Computed values

## inverse perovskite Eu₃PbO
r²SCAN+rVV10 results
maximum magnetic moment on an individual atom: 6.68 μB
saturation magnetization: 1.96 T
abs((N_↑ − N_↓)/(N_↑ + N_↓)) at E_F: 96 %
energy by which FM order is favored over the best competing order: 25 meV per magnetic atom

## cesium chromium chloride (CsCrCl₃) in No. 221
DFT-r2SCAN results
cell volume per atom: 25.6 Å3/atom
measured: CsCrCl3 (P63mc): volume = 28.38 Å³/atom (diffraction)

## Cs₂TeF₆ in No. 225
DFT-PBE results
net magnetic moment μ: 0.00 μB/atom

## barium gold iridium oxide (Ba₂AuIrO₆) in No. 87
DFT-r2SCAN results
cell volume per atom: 14.4 Å3/atom

## CsAgCl2 in Pna21
DFT-HSE06 results
computed energy band gap: 3.64 eV
measured: CsAgCl2 (Cmcm): optical gap = 4.38 eV (powder, indirect, microcrystals grown with NaCl additive (Na/Ag = 0.5), Tauc plot)

## KSrVS4 in P21
DFT-PBE results
heat of formation: -1.37 eV per atom

## LaOI in No. 129
r²SCAN+rVV10 results
bulk modulus B: 32 GPa

## lead mercury chloride (PbHgCl₄) in No. 88
HSE06+D3 results
cell volume per atom: 26.9 Å3/atom

## AgAsO3 in R-3
DFT-HSE06 results
computed minimum direct energy gap: 2.21 eV

## bismuth copper manganese oxide (Bi₂CuMnO₆) in No. 14
DFT-r2SCAN results
net magnetic moment μ: 0.20 μB/atom

## tantalum molybdenum boride (TaMo₂B₃) in No. 63
DFT-PBE results
calculated density: 10.47 g/cm3
energy above the convex hull of competing phases: 2 meV/atom
atomisation energy per atom: 7.20 eV per atom
density of states at the Fermi energy: 0.35 per eV per atom

## Zn3Se3·8H2O in P21
r²SCAN+rVV10 results
cell volume per atom: 10.6 Å3/atom